{"formula": "GaAl3N4", "sg": "Cm", "case": "-0.75% biaxial strain in the (001) plane", "xc": "HSE06@PBE", "computed Eg (direct) [eV]": 4.934, "measured": "Al0.75Ga0.25N (alloy, wurtzite, P63mc): band gap 5.25 eV (film, 300 K, deep-UV photoluminescence)"}
{"formula": "magnesium germanium nitride", "sg": "P2₁/c", "case": "(010) biaxial strain, ε∥ = +2%, ε⊥ = 0", "xc": "HSE06", "computed Eg (direct) [eV]": 3.456, "measured": "MgGeN2 (Pna21): band gap 4.28 eV (film, optical transmittance)"}
{"formula": "Hf1 S1 Se1", "sg": "R3m", "xc": "GW (G0W0@PBE)", "computed Eg (direct) [eV]": 1.727}
{"formula": "InGa2As3", "sg": "P3m1", "case": "+1.6% biaxial strain in the (10-10) plane", "xc": "PBE0", "remark": "doubtful: the step to a band edge, which was taken from another method's bands, may not hold here", "computed Eg (direct) [eV]": 0.983}
{"formula": "As1 Sb1 Sr3", "sg": "Pm3̄m", "case": "under an applied pressure of 0.5 GPa", "xc": "PBEsol+D3(BJ)", "computed Eg (direct) [eV]": 0.236}
{"formula": "S1 Se3 Sn1 Zr1", "sg": "P3m1", "xc": "LDA", "computed Eg (direct) [eV]": 0.787}
{"formula": "Al1 Ga1 P1 Sb1", "sg": "R3m", "case": "+1.5% (101̄0) biaxial strain", "xc": "HSE06", "remark": "doubtful: the step to a band edge, which was taken from another method's bands, may not hold here", "computed Eg (direct) [eV]": 0.913}
{"formula": "copper indium aluminum oxide Cu₂InAlO₄", "sg": "P3̄m1", "xc": "PBE+D3", "computed Eg (direct) [eV]": 1.242}
{"formula": "C2 I1 Lu3", "sg": "P3̄m1", "xc": "HSE06@PBE", "computed Eg (direct) [eV]": 1.219}
{"formula": "indium aluminum nitride InAl₂N₃", "sg": "Cmc2₁", "case": "+1% (001) biaxial strain", "xc": "PBEsol", "computed Eg (direct) [eV]": 2.110}
{"formula": "Br3 Cl3 Cs2 Sn2", "sg": "P4mm", "xc": "HSE06@PBE", "computed Eg (direct) [eV]": 1.103, "measured": "CsSnCl1.5Br1.5 (alloy, Pm-3m): band gap 2.26 eV (diffuse reflectance)"}
{"formula": "hafnium zirconium tin sulfide HfZrSnS₆", "sg": "P3m1", "case": "+2.25% (0001) biaxial strain", "xc": "HSE06@PBE", "computed Eg (direct) [eV]": 2.526}